Computed values

AlCd₂SbSe₂ in R3m
functional: r²SCAN+rVV10
calculated E_gap: 0.70 eV

GdTaO4 in P2/c
functional: HSE
calculated E_gap: 5.67 eV

Th2IrS in Cmcm
functional: r²SCAN
calculated E_gap: 0.00 eV

Bi₂SnTe₅ in R3̄m
functional: r²SCAN+rVV10
calculated E_gap: 0.00 eV

Al₂O₅Si in C2/c
functional: r²SCAN
calculated E_gap: 6.18 eV
lab value: Al2O5Si (Pnma): band gap = 9.1 eV (single crystal, XPS valence edge plus core-level electron energy loss onset)

V(AsO4)F in Pnma
functional: r²SCAN+U+rVV10
calculated E_gap: 1.51 eV

In₂O (indium suboxide) in P2₁/m
functional: r²SCAN
calculated E_gap: 0.00 eV

Al₁₀Ga₃O₁₇ in R3̄m
functional: r²SCAN
calculated E_gap: 0.00 eV

Mg₂O₈Sn₃ in P6₃mc
functional: r²SCAN
calculated E_gap: 2.88 eV

Sr2Ag2O3 in C2/m
functional: r²SCAN
calculated E_gap: 1.26 eV

Au₂CaSn₂Th in P4̄m2
functional: HSE
remark: without spin-orbit coupling
calculated E_gap: 0.19 eV

K3Cu2F9 in R-3c
functional: HSE
calculated E_gap: 3.92 eV

TaFeSi2 in Cmce, no spin
functional: r²SCAN
calculated E_gap: 0.00 eV

ClNSi in Pca2₁
functional: HSE
calculated E_gap: 7.00 eV

VCo7 in P-6m2
functional: r²SCAN
calculated E_gap: 0.00 eV

Mn2TcO6 in P-31m
functional: r²SCAN
calculated E_gap: 0.91 eV

As₂O₃ (arsenic trioxide) in Pnn2
functional: HSE06+D3
calculated E_gap: 5.12 eV
lab value: As2O3 (phase not stated): band gap = 4.0 eV

LaF (lanthanum monofluoride) in P3̄m1
functional: r²SCAN
calculated E_gap: 0.00 eV

AuS₂Tl in P4/mbm
functional: HSE
calculated E_gap: 0.59 eV

CaGe₂Hf in Pnma
functional: r²SCAN
calculated E_gap: 0.00 eV

LuIrO4 in Cmmm
functional: r²SCAN
calculated E_gap: 0.58 eV

Ba2AsI in R-3m
functional: HSE
calculated E_gap: 1.88 eV

NH4CrI3 in Cc
functional: HSE
calculated E_gap: 2.43 eV

Br₉K₂Ta₃ in C2/m
functional: DD-r²SCANH with spin-orbit coupling
calculated E_gap: 2.47 eV

Ga₂O₃Si in P6₃/mmc, treated as non-magnetic
functional: r²SCAN
calculated E_gap: 0.26 eV

Cl₅Cs₂INiTl in I4/mmm
functional: r²SCAN+rVV10
calculated E_gap: 0.37 eV

Ca₅Mn₈O₂₄Sr₃ in Pmc2₁
functional: r²SCAN
calculated E_gap: 1.15 eV

K3TlSc2S6 in C2/m
functional: GW (G0W0 from r²SCAN)
calculated E_gap: 2.48 eV

BiCu₂V in Pmm2
functional: r²SCAN+rVV10
calculated E_gap: 0.00 eV

H₄NiTa₃ in R3c
functional: r²SCAN
calculated E_gap: 0.00 eV

Fe₂IrNi₂ in Pmma
functional: r²SCAN
calculated E_gap: 0.00 eV

MgBeSiC2 in P3m1
functional: HSE
calculated E_gap: 2.19 eV